According to DFT (PBEsol), Ni₃CdO₄ in Pm3̄m (+1% [111] uniaxial strain) (remark: doubtful) has a D(E) averaged from about 0.2 eV below to about 0.2 eV above EF of 0.845 states/eV per atom, a spin polarization near the Fermi level of -13.80 %, a largest single-site spin moment (m_max) of 0.439 μB and an energy difference ΔE with respect to the unstrained lattice of 0.282 meV atom⁻¹.

According to DFT (PBEsol), a freestanding sheet of HfWS₄ has a D(E) averaged from about 0.2 eV below to about 0.2 eV above EF of 0.508 states/eV per atom.

At the DFT (PBE) level, PtRuMn₆N₂ in P4/mmm (remark: doubtful) shows a D(E) averaged from about 0.2 eV below to about 0.2 eV above EF of 0.707 states/eV per atom, a spin polarization near the Fermi level of 12.92 % and a largest single-site spin moment (m_max) of 3.230 μB.

According to DFT-LDA, Ag₃Zn in Pm3̄m has a D(E) averaged from about 0.2 eV below to about 0.2 eV above EF of 0.253 states/eV per atom and an average Fermi velocity of 12.18 10⁵ m/s.

At the optB88-vdW level, In3P2As in P-3m1 shows a D(E) averaged from about 0.2 eV below to about 0.2 eV above EF of 0.498 states/eV per atom.

At the DFT (PBEsol) level, WC in P6₃mc (ε_biax = +2% in the (0001) plane, all other strains zero) shows a D(E) averaged from about 0.2 eV below to about 0.2 eV above EF of 0.446 states/eV per atom, an energy difference ΔE with respect to the unstrained lattice of 13.88 meV atom⁻¹ and a mean in-plane normal stress in the tension-positive convention of 9.309 GPa.

At the WC level, β-SrSi2 in I41/amd (+3% biaxial strain in the (110) plane) shows a D(E) averaged from about 0.2 eV below to about 0.2 eV above EF of 0.332 states/eV per atom.

According to DFT (PBE), Cd₂Ca in I4/mmm has a D(E) averaged from about 0.2 eV below to about 0.2 eV above EF of 0.459 states/eV per atom and an average Fermi velocity of 7.722 10⁵ m/s.

At the DFT (PBEsol) level, Zn in Fmmm shows a D(E) averaged from about 0.2 eV below to about 0.2 eV above EF of 0.235 states/eV per atom.

According to DFT (PBEsol), NiCoGeSi in P2₁ has a D(E) averaged from about 0.2 eV below to about 0.2 eV above EF of 0.443 states/eV per atom.

At the RPBE level, AgRe in Pm3̄m shows a D(E) averaged from about 0.2 eV below to about 0.2 eV above EF of 0.994 states/eV per atom and an average Fermi velocity of 4.784 10⁵ m/s.

At the AM05 level, VN in P6₃/mmc (in the MoN lattice) shows a D(E) averaged from about 0.2 eV below to about 0.2 eV above EF of 0.419 states/eV per atom.

At the PW91 level, ordered Mo₀.₅W₀.₅ in Cmm2 shows a D(E) averaged from about 0.2 eV below to about 0.2 eV above EF of 0.555 states/eV per atom.

At the DFT (PBE) level, RuPtGeSi in P2₁ (in the PtNiGeSi lattice) shows a D(E) averaged from about 0.2 eV below to about 0.2 eV above EF of 0.315 states/eV per atom.

According to SCAN, simple cubic Ge has a D(E) averaged from about 0.2 eV below to about 0.2 eV above EF of 0.447 states/eV per atom, an average Fermi velocity of 14.98 10⁵ m/s, an isotropic shear modulus μ (Hill approximation) of 28.98 GPa, a Young's modulus (Voigt–Reuss–Hill average) of 77.49 GPa, an elastic tensor component C11 of 169.4 GPa and an elastic tensor component C12 of 34.07 GPa. In the lab, Ge (Fd-3m) shows a shear modulus of 56.46 GPa and a Young's modulus of 131.6 GPa (isotropic aggregate from single-crystal elastic constants).

At the DFT (PBE) level, Nb2AsP in Imm2 (remark: doubtful) shows a D(E) averaged from about 0.2 eV below to about 0.2 eV above EF of 0.184 states/eV per atom.

At the DFT (PBEsol) level, 3C-Ag (pressure: 9 GPa) shows a D(E) averaged from about 0.2 eV below to about 0.2 eV above EF of 0.251 states/eV per atom, an average Fermi velocity of 14.52 10⁵ m/s and a melting point of 1646 K. As measured, Ag (Fm-3m) at ambient pressure has a melting point of 961 °C (99.9% pure).

At the DFT (PBE) level, Ni₅Pt in Pmmm (uniaxial ε_[001] = -3%, ε⊥ = 0) shows a D(E) averaged from about 0.2 eV below to about 0.2 eV above EF of 1.569 states/eV per atom, a spin polarization near the Fermi level of -74.02 %, a largest single-site spin moment (m_max) of 0.682 μB, an energy difference ΔE with respect to the unstrained lattice of 12.58 meV atom⁻¹ and a uniaxial stress (+ tensile, − compressive) of -11.83 GPa.

At the DFT (PBE) level, V₂Nb₂CN₃ in Cm (-3% [001] uniaxial strain) shows a D(E) averaged from about 0.2 eV below to about 0.2 eV above EF of 0.464 states/eV per atom, an energy difference ΔE with respect to the unstrained lattice of 10.92 meV atom⁻¹ and a uniaxial stress (+ tensile, − compressive) of -11.72 GPa.

At the DFT-LDA level, PtCo₃Si₄ in R3 shows a D(E) averaged from about 0.2 eV below to about 0.2 eV above EF of 0.425 states/eV per atom.

According to DFT (PBEsol), Ni₃Pd₃CoMn in P4̄m2 (under biaxial strain of +1% in the (001) plane) has a D(E) averaged from about 0.2 eV below to about 0.2 eV above EF of 1.098 states/eV per atom, a spin polarization near the Fermi level of -69.20 %, a largest single-site spin moment (m_max) of 3.496 μB, an energy difference ΔE with respect to the unstrained lattice of 1.890 meV atom⁻¹ and a mean in-plane normal stress in the tension-positive convention of 2.416 GPa.

According to DFT-LDA, rocksalt TiN (+1.5% [110] uniaxial strain) has a D(E) averaged from about 0.2 eV below to about 0.2 eV above EF of 0.391 states/eV per atom, an average Fermi velocity of 7.439 10⁵ m/s, an energy difference ΔE with respect to the unstrained lattice of 3.141 meV atom⁻¹ and a uniaxial stress (+ tensile, − compressive) of 7.208 GPa.

At the DFT (PBEsol) level, PtPdSi in Amm2 (+1.6% biaxial strain in the (001) plane) shows a D(E) averaged from about 0.2 eV below to about 0.2 eV above EF of 0.223 states/eV per atom, an energy difference ΔE with respect to the unstrained lattice of 4.182 meV atom⁻¹ and a mean in-plane normal stress in the tension-positive convention of 2.981 GPa.

According to PW91, MnCaSi in P4/nmm (+1.5% [001] uniaxial strain) has a D(E) averaged from about 0.2 eV below to about 0.2 eV above EF of 0.719 states/eV per atom, a spin polarization near the Fermi level of -11.97 % and a largest single-site spin moment (m_max) of 2.097 μB. When unstrained MnCaSi (P4/nmm) is measured, the ordered moment is 3.27 μB (powder, for Mn, neutron diffraction).